Calculated properties

TM predicts that a neutral Ca-on-Y antisite in CaYPd6 (P-6m2) (48-atom cell) has an average DOS within approximately ±0.4 eV of the Fermi level of 0.767 states/eV per atom.
v2-sregTM predicts that the (110) intermetallic Sc4AgZn surface (P4/mmm) (9.2 Å film) has an average DOS within approximately ±0.2 eV of the Fermi level of 1.374 states/eV per atom.
PBEsol gives CaIrO3-type NaCoF3 an average DOS within approximately ±0.2 eV of the Fermi level of 0.968 states/eV per atom, a degree of spin polarisation around E_F of -100 % and a largest atomic spin magnetic moment of 2.611 Bohr magnetons. Experiment gives NaCoF3 (Pnma) an ordered moment of 2.89 μB (for Co, 4 K, powder neutron diffraction).
PBEsol gives a neutral Al interstitial in TiNiSi-type YPdAl (24-atom cell) an average DOS within approximately ±0.4 eV of the Fermi level of 0.549 states/eV per atom.
GAM predicts that Hf substituting for Zr (next to 1 B and 5 N) in Zr5BN4 (I4/m) (1 in 15) has an average DOS within approximately ±0.4 eV of the Fermi level of 0.280 states/eV per atom.
HSE06 predicts that neutral antisite Hf on the Ti sublattice (site 1 of 4) in HfTi9Ge6 (hafnium titanium germanide) (P312) (32-atom cell, from the pure elements) (remark: doubtful: it includes the strain energy of another functional's geometry) has an E_f of -0.17 eV.
HISS gives the (110) Ga2PBi surface (I-42d) (4.2 Å film) an electron affinity χ of 3.41 eV.
PET-OMat-S (machine-learned potential) predicts that Sc2Fe3Al (P63/mmc) (remark: without LO-TO splitting) has a top zone-centre optical mode of 355 cm-1.
r2SCAN+rVV10+SOC predicts that neutral antisite Al on the Ti sublattice (next to 3 Al, 3 Ni, 5 Ru and 3 Ti) in intermetallic Ti2Ru2NiAl (P3m1) (36-atom cell) has an average DOS within approximately ±0.4 eV of the Fermi level of 0.646 states/eV per atom.
PBEsol predicts that a neutral vacancy on the Lu sublattice in Lu2TiO5 (lutetium titanium oxide) (C2/c) (32-atom cell) (remark: doubtful: the cell isn't fully relaxed) has a total spin magnetic moment of the cell of 3 Bohr magnetons and a largest atomic spin magnetic moment of 0.697 Bohr magnetons.
PBEsol predicts that Ti substituting for Y (12-fold site) in Y2Pt5Si2 (yttrium platinum silicide) (P4/mmm) (1 in 8) has an average DOS within approximately ±0.4 eV of the Fermi level of 0.414 states/eV per atom.
r²SCAN predicts that the (100) intermetallic V8Ir surface (I4/mmm) (4.4 Å film) has an E_vac − E_F of 3.73 eV.
HSE06 gives Tl substituting for In (site 2 of 4) in RhIn5 (Pmma) (1 in 20) an average DOS within approximately ±0.4 eV of the Fermi level of 0.298 states/eV per atom.
r2SCAN+D3(BJ) gives Zr3S5Te (P31m) a harmonic average of the effective mass of holes over crystal directions of 0.714 m0.
PBEsol predicts that AlGa3P2As2 (P-1) has an electron effective mass m* of 0.22 m0.
HSE06 predicts that Se substituting for P in Ga3AlP4 (I-42m) (1 in 16) (remark: doubtful: it includes the strain energy of another functional's geometry) has a ΔE_sub of 0.98 eV.
PBEsol predicts that Te substituting for Sb (next to 3 Al and 1 Ga) in GaAl3Sb4 (Pmm2) (1 in 16) has a ΔE_sub of 0.46 eV.
HISS predicts that a neutral Cu vacancy (site 5 of 5) in LaCu10In (Pmmm) (24-atom cell) has an average DOS within approximately ±0.4 eV of the Fermi level of 0.307 states/eV per atom.
r2SCAN+SOC gives B2 PdIn an average DOS within approximately ±0.4 eV of the Fermi level of 0.321 states/eV per atom.
HSE06 predicts that the (11-20) surface of LiCrSe2 (P-3m1) (10.9 Å film) has a VBM depth below vacuum of 5.75 eV.
r²SCAN gives a neutral Sn interstitial in intermetallic In3Sn5 (Pmmm) (32-atom cell) an average DOS within approximately ±0.4 eV of the Fermi level of 0.481 states/eV per atom.
HSE06 gives Ti3SiO8 (P3m1) an electron effective mass m* of 1.23 m0.
PBEsol predicts that Sc4Al2As5Se (P1) has a transverse elastic wave velocity in the polycrystal of 2.972 km/s and a Debye temperature from elastic constants of 366.2 K.
HSE06 gives a (001) film of Zr4NbC4 (zirconium niobium carbide) (about 9 Å thick (on the ordered crystal's own axes), with Ge for the outermost C) (remark: doubtful: this k-mesh is coarse for a metal) an E_vac − E_F of 4.46 eV.